Computed values

formula  space group  system  lab value  method  remark  result
pyrochlore lutetium stannate  -  -  -  DFT-HSE06  -  calculated band gap 4.42 eV
Hf₄N₅  I4/m, tetragonal  -  -  DFT-r2SCAN  -  average volume per atom 12.6 Å³ per atom
Al₁₅FeMg₈O₃₂  R3̄m, rhombohedral  -  -  a learned potential, harmonic, on a structure that the potential relaxed and DFT didn't  -  wavenumber of the lowest-lying q = 0 optical phonon computed with an ML potential (negative for an unstable mode) 174 1/cm; ω_max(Γ) (MLIP, no LO-TO splitting) 806 1/cm; minimum phonon frequency over cell-doubling q-points with a machine-learned interatomic potential (negative values denote imaginary frequencies) 120 1/cm; largest imaginary phonon frequency from a machine-learning potential (given as negative, 0 if none) 0 1/cm; highest phonon wavenumber calculated with a machine-learning force field 849 1/cm; MLIP-predicted mean phonon wavenumber 476 1/cm
scheelite-type lanthanum arsenate  -  -  -  DFT-HSE06  -  calculated smallest valence-to-conduction band separation at the same k-point 6.30 eV
Ba2ThS4  Cc  no spin  -  DFT-r2SCAN  -  calculated band gap 2.43 eV
Bi₄MgTe₇  P3̄m1, trigonal  -  -  an optimally tuned hybrid (PBE-based)  -  tuned fraction of short-range exact exchange 21.1 %; Wannier spread Ω of the orbital used for tuning 6.25 Å²
Ge₃La₅  P6₃/mcm, hexagonal  -  -  DFT-PBEsol  -  average volume per atom 29.1 Å³ per atom
BaIn₆Pt  P4/mmm, tetragonal  -  -  r2SCAN+rVV10  -  magnetization M 0.00 μB per atom
Cu2Au5Al  Pbam  neutral Cu vacancy, Cu-rich  -  DFT-r2SCAN  -  defect formation energy 0.34 eV
BaGa₄Pd₆(101̄2) surface  P6̄m2, hexagonal  -  -  DFT-r2SCAN  -  specific surface energy 1.15 J m⁻²
Bi₇Se₁₀  R3, rhombohedral  without spin polarization  -  r2SCAN+rVV10  -  heat of formation -0.39 eV per atom
Ga₅O₁₂Pr₃  Ia3̄d, cubic  -  -  DFT-r2SCAN  4f moments left out  magnetization M 0.00 μB per atom
CaZrV2O8  I-4m2  -  -  r2SCAN+rVV10  -  particle flatness (Wulff model) 1; percentage of total facet area from the dominant form in the equilibrium morphology 73 %; mean specific surface energy of the Wulff polyhedron 0.91 J m⁻²; formation energy at a particle size of 5 nm -3.001 eV per atom; sphericity (Wulff construction) 0.82
SiV  Fm3̄m, cubic  without spin polarization  -  DFT-r2SCAN  -  average volume per atom 14.4 Å³ per atom
CrB-type tantalum monoboride(0 1 0) surface  -  -  -  DFT-r2SCAN  -  r2SCAN-calculated energy of nondissociative adsorption of H₂O -1.14 eV
orthorhombic lanthanum scandate  -  -  density = 5.786 g/cm³ (perovskite, from unit-cell volume)  DFT-r2SCAN  -  ρ 5.78 g/cm3; energy above the convex hull of competing phases -63 meV/atom; E_coh 7.13 eV per atom
CaSiSr  Pnma, orthorhombic  -  -  DFT-r2SCAN  -  lowest antisite pair formation energy 0.39 eV
C₃NTa₆  R3, rhombohedral  -  -  DFT-r2SCAN  -  heat of formation -0.76 eV per atom
PbSeSnTe  R3m, rhombohedral  -  -  DFT-HSE06  -  calculated smallest valence-to-conduction band separation at the same k-point 0.43 eV
LiNi₃O₄  C2/m, monoclinic  -  -  r2SCAN+U+rVV10  -  average volume per atom 8.7 Å³ per atom
CGe₂Mo₂Th  P4/mbm, tetragonal  -  -  r2SCAN+rVV10  -  γ (most stable face and termination) 1.05 J m⁻²; work function of the most stable termination of the lowest-energy surface 4.40 eV
wurtzite gallium(III) nitride  -  neutral gallium vacancy, Ga-rich growth conditions  -  DFT-r2SCAN  -  defect formation energy 7.45 eV
KSb₂Se₄  P1̄, triclinic  -  -  r2SCAN+rVV10  -  average volume per atom 29.2 Å³ per atom
AsIn₂Te  P4/mmm, tetragonal  -  -  DFT-r2SCAN  -  shear modulus G 34 GPa; E-modulus 86 GPa
Al₂Ba₃P₄  C2/c, monoclinic  -  -  DFT-HSE06  -  calculated band gap 1.76 eV
Li5Ti3O8  R-3m  -  -  DFT-r2SCAN  -  bulk modulus K 129 GPa
CuNbO3  R-3  -  CuNbO3 (C2/m): volume = 13.54 Å³/atom (diffraction)  DFT-r2SCAN  -  average volume per atom 11.4 Å³ per atom
ZrVZn  I4/mmm  -  -  r2SCAN+rVV10  -  magnetization M 0.00 μB per atom
BiGd₅Ni₂(0 0 1) surface  I4/mcm, tetragonal  -  -  DFT-r2SCAN  on the Gd side of (001), next to Gd  r2SCAN energy of H₂ fragments coadsorbed on neighboring sites -1.61 eV
Cu₂NiZn  P4/mmm, tetragonal  -  -  DFT-r2SCAN  -  current spin polarization (I_maj − I_min)/(I_maj + I_min) 0.00 %; smallest principal plasma frequency 4.53 eV; largest plasma energy ħω_p along any direction 6.61 eV; resistivity–mean free path product 11.6 10⁻¹⁶ Ω m²; (ρλ)_min (best transport axis) 9.8 10⁻¹⁶ Ω m²; ρλ along the worst axis 18.5 10⁻¹⁶ Ω m²
FeB2  Pnma  -  -  DFT-r2SCAN  -  elongation of the Wulff shape 1.09; particle flatness (Wulff model) 1.16; percentage of total facet area from the dominant form in the equilibrium morphology 22 %; mean specific surface energy of the Wulff polyhedron 3.028 J m⁻²; formation energy at a particle size of 5 nm 0.032 eV per atom; sphericity (Wulff construction) 0.95
trigonal lithium hexafluorozirconate  -  -  -  DFT-r2SCAN  -  area fraction of {0001} facets in the Wulff shape 2.9 %